Computed values

| Formula | Space group | Theory | Remark | Result | experiment |
|---|---|---|---|---|---|
| HgGaCl3 | P21 | DFT-HSE06 | - | theoretical smallest valence-to-conduction band separation at the same k-point 3.73 eV; theoretical electronic band gap E_g with SOC included 3.70 eV; theoretical lowest direct bandgap including spin-orbit interaction 3.72 eV | - |
| triclinic CuFO3Ru | P-1, no. 2 | r2SCAN+U | - | theoretical smallest valence-to-conduction band separation at the same k-point 0.91 eV | - |
| orthorhombic C8H6N2 | P212121, no. 19 | DFT-HSE06 | - | theoretical smallest valence-to-conduction band separation at the same k-point 3.68 eV; theoretical electronic band gap E_g with SOC included 3.61 eV | - |
| monoclinic Cu3F7Na | C2/c, no. 15 | DFT-HSE06 | - | theoretical smallest valence-to-conduction band separation at the same k-point 4.87 eV | - |
| monoclinic IrP2 | P21/c, no. 14 | GW (G0W0 from r2SCAN) | - | theoretical smallest valence-to-conduction band separation at the same k-point 2.01 eV; quasi-particle pole strength at the valence band top 0.80; Z_CBM 0.78; theoretical electronic band gap E_g with SOC included 1.18 eV; theoretical lowest direct bandgap including spin-orbit interaction 1.98 eV | optical gap = 1.1 eV (298 K) |
| Er7FeI12 | R-3 | DFT-HSE06 | 4f levels left out | theoretical smallest valence-to-conduction band separation at the same k-point 0.58 eV | - |
| Rb2OsBr4F2 | C2/m | DFT-HSE06 | - | theoretical smallest valence-to-conduction band separation at the same k-point 2.18 eV | - |
| monoclinic Mn2O9PuSr3 | C2/m, no. 12 | DFT-HSE06 | - | theoretical smallest valence-to-conduction band separation at the same k-point 1.41 eV | - |
| monoclinic B2HgO6Sr2 | C2/m, no. 12 | DFT-HSE06 | - | theoretical smallest valence-to-conduction band separation at the same k-point 3.03 eV; theoretical electronic band gap E_g with SOC included 2.92 eV; theoretical lowest direct bandgap including spin-orbit interaction 2.99 eV | - |
| monoclinic F7PtY | P21/c, no. 14 | DFT-HSE06 | - | theoretical smallest valence-to-conduction band separation at the same k-point 4.65 eV; theoretical electronic band gap E_g with SOC included 4.47 eV; theoretical lowest direct bandgap including spin-orbit interaction 4.47 eV | - |
| tetragonal Cu3PSe4 | I-42m, no. 121 | DFT-HSE06 | - | theoretical smallest valence-to-conduction band separation at the same k-point 1.01 eV; theoretical electronic band gap E_g with SOC included 0.88 eV; theoretical lowest direct bandgap including spin-orbit interaction 0.93 eV | Cu3PSe4 (Pmn21): band gap = 1.35 eV (optical band gap) |
| monoclinic F5PdZn | C2/c, no. 15 | DFT-HSE06 | - | theoretical smallest valence-to-conduction band separation at the same k-point 3.01 eV | - |
| trigonal KNaTeO3·3H2O | P31c, no. 159 | DFT-HSE06 | - | theoretical smallest valence-to-conduction band separation at the same k-point 5.48 eV; theoretical electronic band gap E_g with SOC included 5.43 eV; theoretical lowest direct bandgap including spin-orbit interaction 5.45 eV | - |
| monoclinic BaKNbSe4 | P21/m, no. 11 | DFT-HSE06 | - | theoretical smallest valence-to-conduction band separation at the same k-point 2.47 eV; theoretical electronic band gap E_g with SOC included 2.44 eV | - |
| Cd3Ga2Te6 | C2 | DFT-HSE06 | - | theoretical smallest valence-to-conduction band separation at the same k-point 1.54 eV; theoretical electronic band gap E_g with SOC included 1.26 eV; theoretical lowest direct bandgap including spin-orbit interaction 1.26 eV | - |
| monoclinic As2Cu3KO10 | C2/m, no. 12 | DFT-HSE06 | - | theoretical smallest valence-to-conduction band separation at the same k-point 2.17 eV | - |
| MgV2O4 | C2/c | DFT-HSE06 | - | theoretical smallest valence-to-conduction band separation at the same k-point 2.78 eV | - |
| monoclinic N3Na4Ru | Cc, no. 9 | DFT-r2SCAN | - | theoretical smallest valence-to-conduction band separation at the same k-point 0.66 eV | - |
| monoclinic C2N3Rb | P21/c, no. 14 | DFT-HSE06 | - | theoretical smallest valence-to-conduction band separation at the same k-point 5.15 eV; theoretical electronic band gap E_g with SOC included 4.95 eV | - |
| rhombohedral O12P3Ti2Zn | R-3c, no. 167 | r2SCAN+U | - | theoretical smallest valence-to-conduction band separation at the same k-point 0.26 eV | - |
| Ba6BiP3 | P21/m | r2SCAN+rVV10 | - | theoretical smallest valence-to-conduction band separation at the same k-point 0.69 eV; theoretical electronic band gap E_g with SOC included 0.53 eV | - |
| monoclinic Cs2O3Zn2 | C2/m, no. 12 | DFT-HSE06 | - | theoretical smallest valence-to-conduction band separation at the same k-point 3.35 eV; theoretical electronic band gap E_g with SOC included 3.32 eV | - |
| triclinic BrCl6K2Re | P1, no. 1 | DFT-HSE06 | - | theoretical smallest valence-to-conduction band separation at the same k-point 1.03 eV | - |
| monoclinic Al2AsH3O7 | C2/m, no. 12 | DFT-HSE06 | - | theoretical smallest valence-to-conduction band separation at the same k-point 6.36 eV; theoretical electronic band gap E_g with SOC included 6.36 eV | - |